Calculated properties

Q: What does r2SCAN+rVV10 give for BaAg2TiF8 (P2/m, No. 10) (+0.75% (100) biaxial strain)?
A: The theoretical band gap Eg is 2.13 eV.

Task: estimate the r2SCAN+D3(BJ)-ATM result for BeCdO2 (I-42d, No. 122).
Answer: theoretical band gap Eg 1.96 eV

Q: What does SCAN give for Ag2InSnSb2 (R3m)?
A: The theoretical band gap Eg is 0.00 eV.

Task: estimate the HSE06 result for CuAl2AsSe2 (I-4m2).
Answer: theoretical band gap Eg 1.83 eV

Task: estimate the rVV10 result for Ca3As2P (P-62m, No. 189) (uniaxial ε_[0001] = +1.5%, ε⊥ = 0).
Answer: theoretical band gap Eg 0.00 eV

Measurements on Si0.5Ge0.5 (alloy, amorphous) find an optical gap of 1.43 eV (film, hydrogenated a-Si,Ge:H, about 50 at.% Ge, magnetron sputtered, Tauc plot).
Task: estimate the GLLB-SC result for ordered Si0.5Ge0.5 (P21, No. 4) (-3% uniaxial deformation along [100]).
Answer: theoretical band gap Eg 1.16 eV

Q: What does M06-HF give for MgZn3S2Se2 (R3m, No. 160)?
A: The theoretical band gap Eg is 7.74 eV.

In experiments on unstrained TeO3 (R-3c), the optical gap is 3.1 eV (at an unstated temperature, by diffuse reflectance).
Q: What does HSE03 give for beta-tellurium trioxide (-1.6% (10-10) biaxial strain)?
A: The theoretical band gap Eg is 2.92 eV.

Task: estimate the LDA result for BaPbCu4O6 (C2/m).
Answer: theoretical band gap Eg 0.00 eV

Task: estimate the PBEsol+D3 result for Rb2FCl (R-3m, No. 166) (at the lattice parameters of Cs2FCl).
Answer: theoretical band gap Eg 4.38 eV

Q: What does r²SCAN give for YSF (P-6m2)?
A: The theoretical band gap Eg is 2.23 eV.

Task: estimate the HLE17 result for CuYSe2 (P3m1, No. 156).
Answer: theoretical band gap Eg 1.24 eV

Task: estimate the HSE06 result for Ge5S2Se2Te (R3m).
Answer: theoretical band gap Eg 0.48 eV

Q: What does r2SCAN0 give for GaAl2B2N5 (Imm2, No. 44) (at a pressure of 8 GPa)?
A: The theoretical band gap Eg is 5.09 eV.

Q: What does DD-r2SCANH give for KTlSeS (Ima2, No. 46)?
A: The theoretical band gap Eg is 2.51 eV.

Task: estimate the HSE06 result for ordered RbCl0.25Br0.75 (Pm-3m, No. 221) (+1.2% uniaxial deformation along [110]).
Answer: theoretical band gap Eg 5.50 eV